First-principles data

crystal, space group, case, method, volume [Å³ per atom], lab value
Sc-Ru-Ga compound ScRuGa3, #221, -, r²SCAN, 16.0, -
Ca-Ir-Be compound Ca2IrBe, #164, -, r²SCAN, 22.5, -
Ca26HgS27, Fm-3m, -, r²SCAN, 23.0, -
neodymium rhodium germanide Nd2RhGe6, #38, -, r²SCAN, 21.1, -
Nb2O11Ra5, #8, -, r²SCAN, 17.2, -
Pt-In compound PtIn, #71, -, r²SCAN, 20.6, -
cobalt vanadium oxide CoV2O7, #148, -, r2SCAN+U, 14.5, -
La-Cu-Pb compound LaCuPb, #194, -, r2SCAN+rVV10, 25.4, -
ZrPtGe, F-43m, -, r2SCAN+rVV10, 19.4, "ZrPtGe (Pnma): volume 16.91 Å³/atom (295 K, diffraction)"
Y-Sc-Au compound YScAu, #62, -, r²SCAN, 23.8, -
niobium nickel silicide NbNi2Si2, #139, -, r²SCAN, 12.8, -
rubidium gallium oxide RbGaO2, #122, -, r²SCAN, 16.2, -
CZSiS (Cu2ZnSiS4), #62, -, r²SCAN, 18.3, "Cu2ZnSiS4 (Pmn21): volume 18.26 Å³/atom (296 K, diffraction)"
Cl14Ge2MgPb, #163, -, vdW-DF-cx, 31.0, -
Cs2BeO2, P21/c, -, r2SCAN+rVV10, 21.2, -
half-Heusler HfRhSb, F-43m, -, r2SCAN+rVV10, 20.3, -
TmBe3N3, P63/mmc, -, r²SCAN, 8.9, -
Ni4As3Se2, R3m, -, PBEsol, 15.4, -
RbLaPt4, R-3m, -, r²SCAN, 20.5, -
lead mercury chloride PbHgCl6, #5, -, r2SCAN+rVV10, 27.6, -
CuO4P, #15, -, r2SCAN+rVV10, 12.0, -
HfHg, P4/nmm, no spin, r²SCAN, 21.4, -
barium iridium iodide Ba2IrI2, #166, -, rev-vdW-DF2, 42.3, -
GdNiZn, P-62m, -, r²SCAN, 17.9, -